DFT results

With HSE12s, we obtain for NiS$_{2}$ in P$\bar{3}$m1 a calculated bandgap energy of 0.0 eV. Measurements on NiS2 (vaesite, Pa-3) find a band gap of 0.3 eV (300 K, approximate value).

Calculations on ordered BaTe$_{0.75}$Se$_{0.25}$ in Pm$\bar{3}$m with HSE06 yield a calculated bandgap energy of 2.4 eV.

With HSE06, we obtain for GaPt$_{2}$TiLa in I$\bar{4}$m2 a calculated bandgap energy of 0.0 eV.

Calculations on TaCuO$_{3}$ in C2/m with r²SCAN-L yield a calculated bandgap energy of 1.7 eV. Experimentally, TaCuO3 (R-3c) has a band gap of 2.23 eV (powder, diffuse reflectance).

With HSE06, we obtain for SnBr$_{2}$ in C2/m (-0.75% [100] uniaxial strain) a calculated bandgap energy of 2.5 eV. Measurements on unstrained SnBr2 (Pnma) find a band gap of 3.4 eV (powder, 300 K, diffuse reflectance).

Calculations on SnGeMo$_{2}$O$_{8}$ in Imm2 with BLYP (remark: not the ground state) yield a calculated bandgap energy of 0.0 eV.

Calculations on AlZn$_{2}$Ca in R$\bar{3}$m (with the lattice vectors of CaCu$_{2}$Al) with PBEsol yield a calculated bandgap energy of 0.0 eV.

Calculations on RbLiS in P-6m2 with revPBE0 yield a calculated bandgap energy of 4.3 eV.

With HSE06, we obtain for ordered In$_{0.5}$Ga$_{0.5}$Sb in P$\bar{4}$m2 (applied [110]–[001] shear of +3.6%) a calculated bandgap energy of 0.3 eV. When unstrained In0.5Ga0.5Sb (alloy, F-43m) is measured, the band gap is 0.34 eV.

Calculations on YAsO$_{4}$ in I4$_{1}$/a (with the lattice vectors of ScAsO$_{4}$) with HSE06 yield a calculated bandgap energy of 7.0 eV.

Calculations on orthorhombic Sb$_{2}$S$_{3}$ (under biaxial strain of +4.5% in the (001) plane, other dimensions fixed) with HSE06+D3(BJ) yield a calculated bandgap energy of 1.7 eV. Experimentally, unstrained Sb2S3 (orthorhombic stibnite, Pnma) has a band gap of 1.7 eV (single crystal, optical absorption).

With HSE06, we obtain for BaNi3 in R-3m (+1% uniaxial strain along [0001]) a calculated bandgap energy of 0.0 eV.

With r²SCAN, we obtain for InHCl in I4/mmm a calculated bandgap energy of 3.2 eV.

With DD-RSH-CAM, we obtain for ordered Mg$_{0.5}$Hg$_{0.5}$S in R$\bar{3}$m a calculated bandgap energy of 3.0 eV.

Calculations on half-Heusler NbIrGe in F-43m (-1.5% uniaxial strain along [111]) with rSCAN yield a calculated bandgap energy of 0.8 eV.

Calculations on Zn$_{2}$Si$_{2}$SbAs$_{3}$ in C2 with B1WC yield a calculated bandgap energy of 1.4 eV.

Calculations on Cs$_{4}$NaNBr$_{2}$ in R$\bar{3}$m with HSE06 yield a calculated bandgap energy of 0.0 eV.

With WC, we obtain for Co$_{3}$TaTi$_{4}$ in P4/mmm (+1.6% [110] uniaxial strain) a calculated bandgap energy of 0.0 eV.

Calculations on half-Heusler PtTiGe with HSE06 yield a calculated bandgap energy of 1.7 eV.

Calculations on Mg3V2O8 in Cmce (+1.5% biaxial strain in the (100) plane, other dimensions held) with DSH yield a calculated bandgap energy of 6.8 eV. In the lab, unstrained Mg3V2O8 (Cmce) shows an optical gap of 3.85 eV (fundamental absorption boundary, optical absorption).

Calculations on Heusler Co2MnGa in Fm-3m (-2% biaxial strain in the (111) plane) with PBEsol+DMFT yield a calculated bandgap energy of 0.0 eV. When unstrained Co2MnGa (L2_1 full Heusler, Fm-3m) is measured, the band gap is 0 eV (metallic, no gap).

With SCAN0, we obtain for TaLiNaCsS$_{4}$ in I$\bar{4}$ a calculated bandgap energy of 4.5 eV.

With revM06, we obtain for Cd$_{4}$PbSe$_{5}$ in Imm2 a calculated bandgap energy of 3.3 eV.

With HSE06, we obtain for ordered AlP$_{0.2}$Sb$_{0.8}$ in I$\bar{4}$ a calculated bandgap energy of 1.8 eV.

Calculations on Ag$_{2}$TeCl$_{6}$ in R$\bar{3}$ with r²SCAN+D3(BJ) yield a calculated bandgap energy of 2.7 eV.

With QSGW, we obtain for ordered CaS$_{0.5}$Se$_{0.5}$ in P$\bar{4}$m2 a calculated bandgap energy of 5.3 eV.

With HSE06, we obtain for In2B3N5 in I-4m2 (at 2 GPa) a calculated bandgap energy of 1.8 eV.

With LDA, we obtain for ScSn2TaO6 in Amm2 a calculated bandgap energy of 2.2 eV.

With HSE06+D3(BJ), we obtain for Sc$_{2}$SiGeSe$_{6}$ in R3 ((0001) plane strained biaxially by -4.5%) a calculated bandgap energy of 1.3 eV.

With PBEsol, we obtain for PtMn$_{4}$Ta in F$\bar{4}$3m a calculated bandgap energy of 0.0 eV.

Calculations on Li$_{7}$O$_{2}$Cl$_{3}$ in I4/mmm with vdW-DF3-opt1 yield a calculated bandgap energy of 5.0 eV.

With HSE06, we obtain for GeO$_{2}$ in Fddd a calculated bandgap energy of 4.4 eV. In experiments on GeO2 (rutile, P42/mnm), the band gap is 4.6 eV.